Computed values

Mn3FePd3Ni [Imm2]
functional: PET-OMat-S (machine-learned potential)
remark: not the ground state
bulk modulus B: 130 GPa

GeO [Cmce, No. 64]
functional: LDA
remark: doubtful: it includes the strain energy of another functional's geometry
formation energy from the elements: -1.16 eV atom⁻¹
expt.: GeO (phase not stated): formation enthalpy -261.9 kJ/mol (298 K)

ordered Mg0.5Cd0.5S0.5Se0.5 [R3m, No. 160]
functional: vdW-DF
lowest zone-center optical phonon frequency (negative if imaginary): 50.28 cm⁻¹

NiO [R-3m, No. 166], under biaxial strain of +2.4% in the (11-20) plane
functional: PBEsol
max. atomic spin moment ms: 1.274 μ_B
ΔE vs. the undeformed cell: 8.889 meV/atom
mean in-plane stress (negative in compression): 6.847 GPa
expt.: unstrained NiO (NaCl type, rhombohedrally distorted, R-3m): ordered moment 1.8 μB (for Ni)

Y2HfTiO7 [Cm]
functional: rSCAN
harmonic mean of the directional hole effective masses: 1.592 mₑ

Al8As7Bi [Pmm2]
functional: PET-OMat-S (machine-learned potential)
lowest zone-center optical phonon frequency (negative if imaginary): 43.24 cm⁻¹

Ta2NbWS8 [P2/m, No. 10]
functional: r2SCAN
remark: doubtful: it includes the strain energy of another functional's geometry
formation energy from the elements: -0.91 eV atom⁻¹

AuCl [I4/mmm, No. 139]
functional: r2SCAN+rVV10
remark: doubtful: it includes the strain energy of another functional's geometry
formation energy from the elements: 0.00 eV atom⁻¹
expt.: AuCl (I41/amd): formation enthalpy -35 kJ/mol (298 K, thermochemical tables)

CSi3 [P-4m2, No. 115]
functional: PBEsol
bulk modulus B: 128 GPa

LiMg2 [P6_3/mmc, No. 194], +2% [0001] uniaxial strain
functional: MEAM (force field)
ΔE vs. the undeformed cell: 0.927 meV/atom
σ (uniaxial, tension positive): 0.649 GPa

TiNbO4 [Cmmm, No. 65]
functional: PBEsol
D(E) averaged from about 0.2 eV below to about 0.2 eV above EF: 0.580 states/eV per atom

La2ScAlO6 [R-3, No. 148], under biaxial strain of +0.8% in the (0001) plane
functional: BLYP
harmonic mean of the directional hole effective masses: 1.041 mₑ

ordered In0.75Al0.25P0.5As0.5 [Cm, No. 8], under biaxial strain of -2% in the (001) plane
functional: PBEsol
lattice constant a: 13.47 Å
lattice constant b: 4.080 Å
c-axis length: 7.306 Å
D_calc: 4.882 g/cm3
average nearest-neighbor distance ⟨dNN⟩: 2.465 Å
distance from indium to the closest atom in its first coordination shell: 2.518 Å

ordered Cd0.5Zn0.5S0.75Se0.25 [P3m1, No. 156]
functional: PBEsol
ΘD (elastic): 252.1 K

Ga4N3Cl3, sheet, -1% uniaxial strain along a shortest lattice vector
functional: LDA
in-plane lateral strain: 0.397 %

Hf2ZrTaO8 [Amm2, No. 38], -4.5% [010] uniaxial strain
functional: PET-OMat-S (machine-learned potential)
ΔE vs. the undeformed cell: 16.21 meV/atom
σ (uniaxial, tension positive): -10.41 GPa

Ga2AlSb3 [I-4m2, No. 119]
functional: WC
bulk modulus B: 53 GPa

ordered Cs0.5Rb0.5W2S6 [F-43m, No. 216]
functional: LDA
D(E) averaged from about 0.4 eV below to about 0.4 eV above EF: 0.490 states/eV per atom

ScAl3C3 [P6_3/mmc, No. 194], (0001) biaxial strain, ε∥ = +2.25%, ε⊥ = 0
functional: PET-OMAD-S (machine-learned potential)
remark: without LO-TO splitting
maximum zone-center phonon frequency (no LO-TO splitting): 768 cm⁻¹

hcp Ag [P63/mmc], -0.5% uniaxial strain along [0001]
functional: SCC-DFTB (tight binding)
remark: without LO-TO splitting
maximum zone-center phonon frequency (no LO-TO splitting): 105 cm⁻¹

alpha-Sn
functional: MACE-MPA-0 (machine-learned potential)
empirical Vickers hardness estimate: 1.618 GPa
longitudinal sound speed in the polycrystalline material: 3.027 km s⁻¹
polycrystalline transverse sound velocity: 1.395 km s⁻¹
ΘD (elastic): 142.0 K
expt.: Debye temperature 210 K (gray); Sn (I41/amd): longitudinal speed of sound 3320 m/s (298 K, rolled), transverse speed of sound 1.61 km/s; Sn (bct, I41/amd): Vickers hardness 5 kgf/mm², or 0.049 GPa (annealed)

Sb2SeTe2 [R3m, No. 160]
functional: r2SCAN+D3(BJ)
calculated direct band gap: 0.555 eV
expt.: Sb2SeTe2 (alloy, R-3m): band gap 0.24 eV (300 K, infrared transmission)

InTaO4 [Cmmm, No. 65], in the InVO4 lattice
functional: r2SCAN
effective mass of electrons: 0.80 mₑ

GaAlN2 [R3m], at 0.5 GPa
functional: PBE+D3(BJ)
atomic volume: 10.9 Å3/atom

Ni2TlAl [P4/mmm]
functional: PBE
remark: without LO-TO splitting
maximum zone-center phonon frequency (no LO-TO splitting): 230 cm⁻¹

AsTe2I [Pmma, No. 51]
functional: PBEsol
D_calc: 6.099 g/cm3
average nearest-neighbor distance ⟨dNN⟩: 2.818 Å
lattice constant a: 11.20 Å
lattice constant b: 4.001 Å
c-axis length: 5.554 Å
average distance from the As site to its 4 nearest neighbors: 2.900 Å

CrMnPBi [P3m1, No. 156]
functional: PBEsol
calculated band gap: 0.00 eV

Ge3Si5 [Amm2]
functional: HSE06@PBE
calculated direct band gap: 1.143 eV

SnS, 2D form
functional: PBE+SOC
EA: 3.20 eV

LaYTa2O8 [P2, No. 3], under biaxial strain of +2% in the (010) plane
functional: r2SCAN
calculated direct band gap: 4.650 eV

Pb4Sn2P2O13 [Imm2, No. 44]
functional: revTPSS
remark: doubtful: it includes the strain energy of another functional's geometry
formation energy from the elements: -1.49 eV atom⁻¹

Cs2SeBr6 [Fm-3m, No. 225]
functional: PET-OMat-S (machine-learned potential)
formation energy from the elements: -1.12 eV atom⁻¹